Compound; Space group; Case; lab value; Theory; Remark; Result
rhombohedral Zn₄SeS₃; No. 160; -; -; HSE; -; computed band-gap energy 2.77 eV
cubic TiPtZn₂; No. 225; -; -; r²SCAN; -; "maximum on-site magnetic moment 0.57 Bohr magnetons; saturation magnetization 0.00 T; absolute spin polarisation at the Fermi level 0.00 %; energy change from FM to the most stable non-FM ordering -10 meV per magnetic atom"
Cd3BeS4; I-42m; start: HSE06; -; G0W0@HSE06; -; "smallest direct quasiparticle gap from G0W0 on top of HSE06 3.39 eV; G0W0 offset of the lowest direct gap above the band gap (HSE06 starting point) 0.00 eV"
rhombohedral Er₃Ni₇Be₂; No. 166; (101̄1) surface plane, non-spin-polarized; -; r²SCAN; -; surface energy per unit area 1.98 J/m^2
La2SiO5; P21/c; -; -; r²SCAN; -; total magnetic moment per atom 0.00 Bohr magnetons per atom
rhombohedral Ti₂TaMo₂; No. 166; (112̄3) surface plane; -; r²SCAN; -; surface energy per unit area 2.72 J/m^2
rhombohedral Sc₅C; No. 166; (0001) surface plane; -; r²SCAN+rVV10; -; surface energy per unit area 1.25 J/m^2
orthorhombic Pt₃CuAl; No. 63; (001) surface plane; -; r²SCAN; -; surface energy per unit area 2.03 J/m^2
trigonal YGaI; No. 164; -; -; r²SCAN+rVV10; -; total magnetic moment per atom 0.00 Bohr magnetons per atom
orthorhombic FeP₄; No. 20; -; -; r²SCAN+rVV10; no self-trapped carrier was found; stabilisation energy of the self-trapped hole relative to the delocalised hole 0.00 eV
triclinic VS₂I₂; No. 2; -; -; HSE; -; computed minimum direct band gap 1.99 eV
trigonal Hg₂SeS; No. 152; -; -; r²SCAN; -; volume per atom 26.7 Å³ per atom
triclinic Fe₂GeO₅; No. 2; -; -; r²SCAN+U; -; formation energy -1.75 eV/atom
monoclinic La₆Ga₁₁TaO₂₈; No. 5; -; -; HSE; -; computed band-gap energy 5.37 eV
monoclinic TiMo₅; No. 12; -; -; r²SCAN; -; "modulus of elasticity in shear 102 GPa; elastic modulus (E) 270 GPa"
rhombohedral CaGeSe₂; No. 166; -; -; HSE; -; computed band-gap energy 1.94 eV
tetragonal Zn₂GeSiAs₄; No. 82; -; -; r²SCAN+rVV10; -; total magnetic moment per atom 0.00 Bohr magnetons per atom
triclinic CoIn₈(PF₆)₇F₆; No. 2; (112) surface plane; -; r²SCAN; perhaps lowered by a distortion; surface energy per unit area 0.07 J/m^2
triclinic Bi₇WSi₈O₂₈; No. 1; -; -; r²SCAN; -; volume per atom 13.2 Å³ per atom
Mg2CdZnSe4; I-42m; -; -; r²SCAN+rVV10; -; volume per atom 25.6 Å³ per atom
CaZrO3; R3c; -; -; r²SCAN; -; total magnetic moment per atom 0.00 Bohr magnetons per atom
triclinic Sr₁₆LaSc₇W₈O₄₈; No. 2; -; -; r²SCAN+U; -; volume per atom 13.2 Å³ per atom
rhombohedral AgSn₂P; No. 166; (213̄4) surface plane; -; r²SCAN; -; surface energy per unit area 0.51 J/m^2
tetragonal Fe₄Ni₃; No. 139; (101) surface plane; -; r²SCAN; -; work function 4.16 eV
Ba2Ge; Pnma; -; volume 38.42 Å³/atom (diffraction); r²SCAN; -; volume per atom 39.0 Å³ per atom
Ru4AlGe3; P4/mmm; (104) surface; -; r²SCAN; -; work function 4.78 eV
cubic Ni₃Bi₂S₂; No. 199; -; -; r²SCAN+rVV10; -; formation energy -0.34 eV/atom
CdMnI4; C2/m; -; -; r²SCAN+U+rVV10; -; "modulus of elasticity in shear 10 GPa; elastic modulus (E) 25 GPa"
Hf3Zn3N; Fd-3m; (311) surface; -; GGA-PBEsol; -; surface energy per unit area 2.13 J/m^2
rhombohedral PaV₃O₆; No. 146; -; -; HSE; -; volume per atom 11.7 Å³ per atom
TaNiB; Cmcm; -; -; r²SCAN; -; formation energy -0.64 eV/atom
monoclinic Pd₄AlGe₃; No. 8; (312̄) surface plane; -; r²SCAN; -; surface energy per unit area 1.02 J/m^2